## monoclinic tantalum zinc aluminum silicide Ta$_2$Zn$_3$Al$_{14}$Si (space group C2/m)
r2SCAN, from the optical spectrum results
conduction-electron plasma energy: 4.16 eV

## KBiF4 (space group #62), (210) surface plane
r2SCAN results
surface formation energy: 0.39 J/m²

## tetragonal thallium niobium oxide TlNbO$_3$ (space group P4mm)
HSE06 results
calculated minimum vertical gap between the valence and conduction bands: 3.48 eV

## triclinic Ca$_4$LaBiTa$_2$O$_{12}$ (space group P1), (0 1 0) face
r2SCAN results
surface formation energy: 1.17 J/m²

## orthorhombic Zr$_5$TiNi$_3$ intermetallic (space group Fmmm)
a learned potential, on a structure that the potential relaxed and DFT didn't results
volume of the MLFF-optimized structure without DFT optimization: 17.65 Å^3/atom
MLIP formation energy (MLIP-relaxed structure, no DFT relaxation): -0.272 eV/atom
ML-potential decomposition energy (negative if stable, structure relaxed by the potential and not by DFT): 26 meV atom⁻¹

## trigonal Mg$_4$GaB$_4$N (space group P$\bar{3}$m1), spin-orbit: if heavy
r2SCAN results
phonon-limited resistivity at 300 K along the most conductive direction (r2SCAN, with any spin-orbit correction): 28.71 uOhm cm
ρ$_{max}$/ρ$_{min}$ over directions (r2SCAN, SOC-corrected where applicable): 5.44
electrical resistivity due to phonon scattering at 77 K in the Ziman approximation, using r2SCAN with any correction for spin-orbit interaction: 7.25 uOhm cm
temperature coefficient of the phonon-limited resistivity at 300 K: 0.388 % per K
electron transport relaxation time τ$_{tr}$ at 300 K (Drude model, r2SCAN, incl. any SOC correction): 5.2 fs
bare plasma frequency from the r2SCAN functional, after any correction for spin-orbit effects: 4.86 eV

## trigonal lithium palladium copper hydride Li$_3$Pd$_2$CuH$_9$ (space group P$\bar{3}$m1), spin-orbit: if heavy
linear response in r2SCAN results
electron-phonon coupling constant: 0.63

## trigonal sodium vanadium oxide Na$_2$V$_3$O$_7$ (space group P$\bar{3}$1c)
r2SCAN+U results
cell volume per atom: 13.5 Å^3/atom
expt.: Na2V3O7 (P31c): volume = 13.60 Å³/atom (diffraction)

## rhombohedral MoNS (space group R$\bar{3}$m)
r2SCAN+rVV10 results
E$_{form}$: -0.66 eV/atom

## NbMoO4 (space group I41md)
r2SCAN+U results
shear elastic modulus: 82 GPa
Young's modulus: 219 GPa

## SrGeN2 (space group P21/c), (100) surface
r2SCAN results
surface formation energy: 0.60 J/m²

## TiVC2 (space group Pmmn), spin-orbit: if heavy
linear response in r2SCAN results
EPC constant λ (r2SCAN, SOC-corrected where applicable): 0.80

## monoclinic hafnium titanium boride HfTi$_2$B$_6$ (space group C2/m)
r2SCAN+rVV10 results
net magnetization: 0.00 Bohr magnetons per atom

## trigonal MgSi$_{11}$C$_{11}$ (space group P3m1)
PBEsol results
net magnetization: 0.00 Bohr magnetons per atom

## trigonal Hg$_3$As$_2$S$_6$ (space group P$\bar{3}$)
r2SCAN+rVV10 results
cell volume per atom: 25.6 Å^3/atom

## monoclinic mercury cadmium phosphide HgCdP$_4$ (space group C2)
r2SCAN+rVV10 results
cell volume per atom: 22.2 Å^3/atom